| crystal | symmetry | case | theory | remark | result | experimental value |
|---|---|---|---|---|---|---|
| A15 niobium-tin | Pm-3n | Cd at the Sn position (CdSn), 1 in 8 | LDA | doubtful: it includes the strain energy of another functional's geometry | substitution energy 1.56 eV | - |
| TiNbO$_{4}$ | P-42$_{1}$m | neutral Ti on the Nb site (TiNb), 24-atom cell, from the pure elements | PBE | - | formation energy -1.57 eV | - |
| NbTi | Cmmm | (100) face, 4.8 Å film | LDA | - | work function 3.16 eV | - |
| monoclinic gallium oxide | - | (100) face, 18.2 Å film | PBE | - | ionization energy 7.02 eV | - |
| L12 Pt3Zn | Pm-3m | - | LDA | - | lattice constant a 3.844 Å; density 19.02 g/cm³; mean distance to the nearest neighbour 2.718 Å; shortest distance between two atoms 2.718 Å | a = 3.893 Å (AuCu3 I type (L1_2)) |
| hexagonal close-packed yttrium | - | (0001) face, 11.1 Å film | PBEsol | - | mean distance to the nearest neighbour 3.429 Å; distance between the film's outermost nuclei 8.296 Å; shortest distance between two atoms 3.429 Å | - |
| CdHgZnTe$_{3}$ | Imm2 | (010) face, 9.2 Å film | MACE-MPA-0 (machine-learned potential) | - | surface energy 0.14 J/m2 | - |
| GeSb$_{2}$Se$_{4}$ | R3m | neutral Se on the Sb site (SeSb) (site 1 of 2), 28-atom cell | rev-vdW-DF2 | - | mean outward shift of the defect site's first shell of neighbours 0.079 Å; largest shift of a host atom 0.232 Å | - |
| K$_{5}$Cl$_{3}$Br$_{2}$ | R-3m | (11-20) face, 9.0 Å film | PBE+D3 | - | ionization energy 5.66 eV | - |
| Al$_{2}$CS | R3m | (11-20) face, 10.4 Å film | PBEsol | - | ionization energy 4.82 eV | - |
| CoHf | - | (110) film, about 9 Å thick, with Sn for the outermost Hf | PBE | - | density of states within about 0.2 eV of the Fermi level 0.719 states/eV per atom | - |
| TaNb3O8 | C2/m | - | r2SCAN | - | computed band gap 0.00 eV | - |
| TiGeSi | C2/c | (001) face, 10.8 Å film | PET-MAD-S 1.6 (machine-learned potential) | - | surface energy 1.67 J/m2 | - |
| ZrMoS$_{4}$ | R3m | Hf at the Zr position (HfZr), 1 in 4 | r2SCAN+D3(BJ) | - | substitution energy -0.10 eV | - |
| Ga$_{5}$P$_{2}$As$_{3}$ | Imm2 | (100) face, 7.9 Å film | r2SCAN+D3(BJ) | - | computed smallest direct gap 1.361 eV | bulk GaAs0.6P0.4 (alloy, F-43m): band gap = 1.91 eV (300 K) |
| Si$_{3}$GeO$_{8}$ | Cmmm | - | r2SCAN | - | lattice constant a 5.972 Å; lattice constant b 6.018 Å; lattice constant c 5.454 Å | - |
| WVS4 | P-6m2 | Br dopant on a S site (next to 3 V), 6.25% Br-doped | r2SCAN | - | density of states within about 0.4 eV of the Fermi level 0.185 states/eV per atom; spin polarisation near the Fermi level -34.57 %; net spin moment of the cell 2.498 μB; largest spin moment on one atom 0.855 μB | - |
| CoCuInSb | Pmn2$_{1}$ | As at the Sb position (AsSb), 25% As | PBE | - | lattice constant a 3.920 Å; lattice constant b 5.116 Å; lattice constant c 7.058 Å; mean distance from the doped site to its 6 nearest neighbours 2.520 Å; change in volume per atom -2.368 % | - |
| Ni$_{2}$Cu | P-3m1 | (11-20) face, 5.0 Å film | MEAM (force field) | - | surface energy 1.77 J/m2 | - |
| TaNb2V3N6 | P-6m2 | C substituting for N (next to 3 Nb and 3 Ta), 16.7% C | PBEsol | - | density of states within about 0.4 eV of the Fermi level 0.334 states/eV per atom | - |
| MgGeO$_{3}$ (magnesium metagermanate) | R32 | neutral missing Ge atom (VGe), 40-atom cell | PBE | - | net spin moment of the cell 4 μB; largest spin moment on one atom 0.625 μB | - |
| HgZn$_{4}$Se$_{4}$Te | Imm2 | (100) face, 4.2 Å film | AM05 | doubtful: it includes the strain energy of another functional's geometry | surface energy 0.26 J/m2 | - |
| In$_{2}$GaTe$_{2}$Se | P3m1 | Ge at the Ga position (GeGa), 1 in 4 | MACE-MPA-0 (machine-learned potential) | - | substitution energy 0.37 eV | - |
| FeBiSbTe$_{4}$ | R3m | atomically thin sheet, 1 layer | rev-vdW-DF2 | - | formation energy 0.04 eV/atom | - |